First-principles data

SnCsF₃ [#221] by GGA-PBEsol → density 4.884 g cm⁻³, mean nearest-neighbor separation 2.554 Å, a-axis length 4.717 Å, ⟨d⟩ from the Sn site to its 6 NNs 2.358 Å
Ga₂AsSb [#156] by r²SCAN → volume 25.8 Å^3/atom
Fe2CuNi5 [Pmmm], +1% biaxial strain in the (001) plane by MACE-MPA-0 (machine-learned potential) → volume 11.4 Å^3/atom
InLiTe₂ [#156] by MACE-MPA-0 (machine-learned potential) → bulk elastic modulus 21 GPa
dhcp Al, pressurized to 1.5 GPa by MEAM (force field) → volume 16.3 Å^3/atom [experiment: Al (Fm-3m) at ambient pressure: volume = 16.41 Å³/atom (diffraction)]
SnNiCuIn [#216] by r2SCAN+rVV10 → N(E) within ~0.2 eV of EF 0.483 states/eV per atom, Fermi velocity averaged over the Fermi surface 7.326 10⁵ m/s
SbAlPAs [#25], pressurized to 1 GPa by GGA-PBE → volume 26.3 Å^3/atom
AlGaAsSb [#160], shear strain of +1.5% between the [11̄00] and [112̄0] directions by GW (G0W0 from PBE) (remark: doubtful: the step to a band edge, which was taken from another method's bands, may not hold here) → computed band-gap energy 1.06 eV
ZnHg₂Te₃ [#44], +3% uniaxial deformation along [010], cell otherwise fixed by GGA-PBE → ΔE vs. the undeformed cell 5.577 meV per atom, longitudinal stress in uniaxial tension (+) or compression (−) 1.743 GPa
NbScC₂ [#166], (112̄0) plane strained biaxially by -3%, remaining dimensions unchanged by GGA-PBEsol → mean nearest-neighbor separation 2.173 Å, min. Sc–1NN distance 2.220 Å, longest Sc–X distance (X = first-shell neighbor) 2.256 Å
ZnFe₃C [#221] by GGA-PBEsol → net magnetic moment μ 0.81 μB/atom
GeSi₉ [#8], uniaxial strain ∥ [010]: +1% by GFN1-xTB (tight binding) → volume 22.3 Å^3/atom
AlScYN₃ [#44], pressurized to 12 GPa by SCAN → harmonic mean of the directional hole effective masses 0.433 m_0
ZrHf₃O₈ [#115], (100) plane strained biaxially by +1.5% by PET-OMat-S (machine-learned potential) → ΔE vs. the undeformed cell 3.925 meV per atom, average in-plane stress (tensile positive) 3.543 GPa
Al₄YN₅ [#71] by PET-OMAD-S (machine-learned potential) → E_form -1.28 eV atom⁻¹
TiO2 [P3121], on the lattice of SnO2 by HSE → computed band-gap energy 5.22 eV [experiment: unstrained TiO2 (phase not stated): band gap = 3.0 eV (298 K)]
Al₃InP₂Sb₂ [#160] by GGA-PBEsol → harmonic mean of the directional hole effective masses 0.205 m_0
AgNbO3 [R3c] by MACE-MPA-0 (machine-learned potential) → volume 12.9 Å^3/atom [experiment: AgNbO3 (Pbcm): volume = 12.15 Å³/atom (292 K, diffraction)]
SnAu₅ [#155], (0001) plane strained biaxially by -1.5% by r²SCAN (remark: doubtful: the k-mesh, or the interpolation on it, may be too coarse) → ΔE vs. the undeformed cell 4.442 meV per atom, average in-plane stress (tensile positive) -2.754 GPa
TaLaP₂Cl₂ [#166] by GGA-PBEsol → computed band-gap energy 0.00 eV
rutile HfO₂ by LDA (remark: doubtful) → mean nearest-neighbor separation 2.060 Å, a-axis length 4.777 Å, ⟨d⟩ from the Hf site to its 6 NNs 2.063 Å
Ge₃Si₃N₈ [#174], (0001) plane strained biaxially by -1.5% by PET-OMAD-S (machine-learned potential) → ΔE vs. the undeformed cell 7.236 meV per atom, average in-plane stress (tensile positive) -6.822 GPa
HfZrTi2O8 [Pm], -2% uniaxial strain along [001] by RPBE (remark: doubtful) → harmonic mean of the directional hole effective masses 2.622 m_0
VNbO4 [Cmmm], +1.6% biaxial strain in the (001) plane, other dimensions held by GGA-PBEsol → mean nearest-neighbor separation 1.995 Å, min. Nb–1NN distance 2.012 Å, longest Nb–X distance (X = first-shell neighbor) 2.022 Å